DFT results

Cd5MgO6 (Cm)
functional: PBE+D3
average volume per atom: 16.1 Å³/atom

β-InSe
functional: LDA (VWN)
remark: doubtful: the gap is so narrow that the bands may be crossed or inverted
computed electronic band gap: 0.11 eV
experiment: band gap = 1.27 eV (300 K, optical absorption)

As3In5Sb2 (I-4m2)
functional: PBEsol
softest optical mode frequency at q = 0 (negative if unstable): 16.20 cm-1

Mg2GeSiN4 (Pc), Bi substituting for Si, 1 in 4
functional: PBEsol+D3(BJ)
total magnetization of the cell: 1 μB
maximum atom-resolved spin moment: 0.281 μB

Rh5Ru (C2/m), (100) face, 5.7 Å thick film
functional: PBEsol
work function φ: 4.95 eV

GaN, (10-10) film, about 8 Å thick
functional: PBEsol
E_vac − E_CBM: 4.10 eV

AlGaSb2 (R3m), (11-20) face, 6.6 Å thick film
functional: PET-OMat-S (machine-learned potential)
E_surf: 0.51 J/m²

Co2IrPtNi4Si8 (Pm)
functional: WC
remark: doubtful: it includes the strain energy of another functional's geometry
formation energy referenced to the P21/m phases of CoPtNi2Si4 and CoIrNi2Si4: -1.085 meV atom⁻¹